DFT results

| Compound | Space group | Case | Method | Remark | Result | experimental value |
|---|---|---|---|---|---|---|
| TaNb2PO10 | Pm, No. 6 | - | MS2 | doubtful | hole conductivity effective mass (directional harmonic mean) 6.878 m₀ | - |
| Pt3ZnO6 | Cmmm, No. 65 | - | AM05 | doubtful: the gap is so narrow that the bands may be inverted | hole conductivity effective mass (directional harmonic mean) 0.892 m₀ | - |
| LaYGeI2 | - | 2D sheet, -0.75% biaxial strain in its plane | r2SCAN | - | hole conductivity effective mass (directional harmonic mean) 0.532 m₀; E_strained − E_unstrained 1.113 meV per atom; mean in-plane 2D stress (positive = tensile) -0.659 N/m | - |
| Ba2HfZrO6 | P4/mmm | at 4.5 GPa | LDA | doubtful | hole conductivity effective mass (directional harmonic mean) 1.149 m₀ | - |
| Sr2CaMoO6 | Fm-3m, No. 225 | at 8 GPa | PBEsol | doubtful | hole conductivity effective mass (directional harmonic mean) 1.469 m₀ | - |
| alpha-quartz GeO2 | P3121 | - | GLLB-SC | doubtful | hole conductivity effective mass (directional harmonic mean) 4.671 m₀ | - |
| willemite-II Si3N4 | I-43d, No. 220 | - | r2SCAN+rVV10 | doubtful | hole conductivity effective mass (directional harmonic mean) 1.319 m₀ | - |
| In2O3 | C2/m | +1% biaxial strain in the (100) plane | r2SCAN+D4 | doubtful | hole conductivity effective mass (directional harmonic mean) 2.338 m₀ | - |
| SnSi5C6 | P3m1 | - | GFN1-xTB (tight binding) | - | hole conductivity effective mass (directional harmonic mean) 1.193 m₀; Hill-averaged shear modulus G_H 123.8 GPa; aggregate Young's modulus Y (VRH) 308.1 GPa; elastic tensor component C11 396.1 GPa; elastic tensor component C12 127.3 GPa | - |
| SnSi2Ge3 | C222, No. 21 | - | optB88-vdW | doubtful: the gap is so narrow that the bands may be inverted | hole conductivity effective mass (directional harmonic mean) 0.067 m₀ | - |
| ordered Sc0.5In0.5N | P4/mmm, No. 123 | +1.5% uniaxial strain along [001] | optB88-vdW | doubtful: the gap is so narrow that the bands may be inverted | hole conductivity effective mass (directional harmonic mean) 0.531 m₀ | - |
| CdSnO3 | Cm, No. 8 | - | PBE | doubtful | hole conductivity effective mass (directional harmonic mean) 0.360 m₀ | - |
| epsilon-GaTe | - | - | r2SCAN+D3(BJ) | - | hole conductivity effective mass (directional harmonic mean) 0.185 m₀ | GaTe (C2/m): hole mass 0.6 m_e (single crystal, density-of-states mass from a fit to Hall data) |
| Na2PdC2 | P-3m1, No. 164 | +2.4% biaxial strain in the (0001) plane | GLLB-SC | doubtful | hole conductivity effective mass (directional harmonic mean) 0.800 m₀ | - |
| Al4PAs3 | Pmm2 | -2.4% biaxial strain in the (001) plane, other dimensions held | r2SCAN | - | hole conductivity effective mass (directional harmonic mean) 0.303 m₀; E_strained − E_unstrained 15.40 meV per atom; mean in-plane stress σ_∥ (positive = tensile) -4.822 GPa | - |
| ordered In0.4Ga0.4Al0.2N | R3m, No. 160 | +3% uniaxial strain along [11-20] | LDA | doubtful | hole conductivity effective mass (directional harmonic mean) 0.747 m₀ | - |